Simulation summary

In substituting for Si in orthorhombic PtSi (Pnma) (25% In) was studied in r2SCAN, where its DOS near E_F (about ±0.4 eV) equals 0.210 states/eV per atom.
Within HSEsol, Pb2TiSnO6 (Fm-3m) is found to have a calculated band gap of 4.10 eV.
Within HSE06@PBE, CaZn2As2 (P-3m1) is found to have a calculated band gap of 1.07 eV.
Within PBE, cubic zinc telluride is found to have an average volume per atom of 29.3 Å³/atom. In the lab, it shows a volume of 28.22 Å³/atom (diffraction).
Within r2SCAN, a NaCl-type lanthanum monoselenide(110) slab (8.5 Å thick layer) is found to have a DOS near E_F (about ±0.2 eV) of 0.600 states/eV per atom.
Neutral S_W in VWS4 (P-6m2) (24-atom simulation cell, with respect to the elemental phases) was studied in PBE+D3(BJ), where its E_form equals 5.70 eV.
Within PBE, Sb_Ti in ordered Zr0.5Ti0.5O2 (C2/m) (sublattice concentration 1/6) (remark: doubtful: the moment doesn't fit the electron count, so bands are partly filled on this k-mesh) is found to have a total spin moment per cell of 0.740 μB and a maximum atom-resolved spin moment of 0.118 μB.
Within PBE, Li_Ga in ordered Ga0.4Al0.6 (C2/m) (sublattice concentration 1/16) is found to have a substitution energy E_sub of -0.58 eV.
Within PBEsol, a NiAs-type scandium monotelluride(10-10) slab (P63/mmc) (14.0 Å thick layer) is found to have a vacuum work function of 3.77 eV.
Within LDA, a WC-type molybdenum mononitride(11-20) slab (P-6m2) (8.5 Å thick layer) is found to have a DOS near E_F (about ±0.2 eV) of 0.622 states/eV per atom.
Within PBEsol, the (111) face of strontiofluorite (strontium fluoride) (13.3 Å thick layer) is found to have an avg. NN distance r_NN of 2.483 Å, a z_max − z_min of the slab's atomic positions of 11.61 Å and a minimum interatomic distance of 2.477 Å.
Zr_Ta in HfTaNb2C4 (P4/mmm) (sublattice concentration 1/4) was studied in PBEsol, where its length of lattice vector a equals 4.499 Å, its c-axis length equals 4.489 Å, its ⟨d⟩ from the doped site to its 6 NNs equals 2.290 Å and its atomic volume change ΔΩ/Ω_0 equals 0.930 %.
RhCo2 (P-3m1) was studied in PBE, where its length of lattice vector a equals 2.607 Å, its c-axis length equals 6.246 Å, its crystal density equals 9.975 g/cm^3, its avg. NN distance r_NN equals 2.506 Å and its minimum interatomic distance equals 2.456 Å.
P_S (site 1 of 3) in ordered SnS0.75Se1.25 (Pm) (sublattice concentration 1/6) was studied in SevenNet-l3i5+D3(BJ) (machine-learned potential), where its substitution energy E_sub equals 1.52 eV.
YVRu2 (P4/mmm) was studied in PBE, where its DOS near E_F (about ±0.2 eV) equals 0.752 states/eV per atom and its average Fermi velocity equals 2.766 10⁵ m/s.
Within r2SCAN, neutral Pt_Si in ordered Pt2Si0.5Ge0.5 (Cmmm) (cell size N_atoms = 24) is found to have a DOS near E_F (about ±0.4 eV) of 0.371 states/eV per atom.
The (311) surface of Sn (Fm-3m) (8.6 Å film) was studied in LDA (remark: doubtful: the cells may differ in a second way, such as a distortion that only some of them made, so their differences needn't come from the stated change), where its surface energy per unit area equals 0.51 J/m2. Measurements on Sn (phase not stated) find a mean surface energy of 0.685 J/m² (at high temperature, zero creep).
A free-standing 2D crystal of ordered Mg0.5Zn0.5Cl2 (C2/m) (2 ML) was studied in PET-OMat-S+D3(BJ) (machine-learned potential), where its cleaving energy equals 0.21 J/m2.
Within LDA, P_Se in a sheet of HfSe2 (hafnium diselenide) (with 3.12% phosphorus) (remark: doubtful) is found to have a vacuum work function of 5.85 eV.
RuRh3 (Pm-3m) was studied in r2SCAN, where its DOS near E_F (about ±0.4 eV) equals 1.211 states/eV per atom, its G_VRH equals 180.6 GPa, its VRH Young's modulus equals 450.4 GPa, its mixing enthalpy (reference states: Ru and Rh, both in space group Fm-3m) equals 9.599 meV per atom, its ν_VRH equals 0.247 and its longitudinal sound velocity v_l (polycrystalline) equals 6.569 km/s.
Within HSE06, Li2PdH4 (I4/mmm) is found to have a calculated band gap of 2.42 eV.
A neutral C vacancy (2-fold site) in rhombohedral B4C (R-3m) (30-atom cell) was studied in HSE06@PBE (remark: doubtful), where its calculated maximum bandgap in the neighbourhood of the Fermi energy equals 1.219 eV. Experimentally, undoped B4C (rhombohedral, R-3m) has a band gap of 2.1 eV (298 K, listed as direct).
Within r2SCAN+D3(BJ)-ATM, MgZn2O3 (Pmm2) is found to have a calculated maximum bandgap in the neighbourhood of the Fermi energy of 1.866 eV and a calculated HOMO-LUMO gap of 1.866 eV. Measurements on MgZn2O3 (alloy, P63mc) find a band gap of 3.99 eV (film, optical transmission).
Within PET-OMAD-S+D3(BJ) (machine-learned potential), the (11-20) face of ZnSiN2 (zinc silicon nitride) (R3m) (9.2 Å thick layer) is found to have a surface energy per unit area of 1.59 J/m2.
Within PBEsol, Ge3N4 (germanium(IV) nitride) (I-43d) is found to have an average volume per atom of 11.3 Å³/atom.
Cs2BrI (P4/mmm) was studied in HSE06@PBE, where its calculated band gap equals 4.87 eV.
A free-standing 2D crystal of rhombohedral tungsten disulphide (3 ML) was studied in LDA (remark: doubtful), where its valence band maximum below the vacuum level equals 5.25 eV. When WS2 (R3m) is measured, the ionisation energy is 5.74 eV (film, 1 layer).
Se8S (P1) was studied in PBE+D3(BJ), where its formation enthalpy equals 0.00 eV per atom.
Within PBE, a W2Mo(001) slab (Fmmm) (13.5 Å thick layer) is found to have a vacuum work function of 4.77 eV.
ordered Zr0.75Ti0.25O2 (I-42m) was studied in r2SCAN+rVV10, where its average volume per atom equals 11.0 Å³/atom.
Within rev-vdW-DF2, a HfZr2N3(100) slab (C2/m) (20.6 Å thick layer) is found to have a DOS near E_F (about ±0.2 eV) of 0.354 states/eV per atom.
A neutral Cl vacancy (13-fold site) in Ba3CaF4Cl4 (I4mm) (24-atom cell, from the pure elements) was studied in r2SCAN+D4, where its E_form equals 5.01 eV.